Zr5Al2C3 in #166, neutral Al-on-Zr antisite (site 1 of 3), 30-site supercell by GGA-PBEsol → mean outward shift of the defect site's first shell of neighbours -0.026 Å, largest shift of a host atom 0.055 Å
SrCo2Ge2(101) surface in #139, film 3.7 angstroms in thickness by GGA-PBE → work function 4.6 eV
Sn2S3Se, free-standing 2D crystal by HSE06@PBE → theoretical widest gap near the Fermi level 1.702 eV, theoretical gap between filled and empty levels 1.702 eV
rock-salt SnSe by GGA-PBE → volume 28 Å³/atom; vs experiment: volume 27.27 Å³/atom (diffraction)
KSbO3 in #148 by GGA-PBE → lattice constant a 5.476 Å, lattice constant c 18.60 Å, density 4.307 g/cm³, mean distance to the nearest neighbour 2.146 Å, shortest distance between two atoms 2.028 Å; vs experiment: a = 5.361, c = 18.211 Å (diffraction)
MgZnO2(11-20) surface in #156, film 8.2 angstroms in thickness by PBE+D3(BJ) → electron affinity 3.6 eV
AlInB2N4 in #8 by HSE06@PBE → theoretical band gap 2.2 eV
LiSrCa3GaAs4 in #8 by HSE06@PBE → theoretical band gap 0.7 eV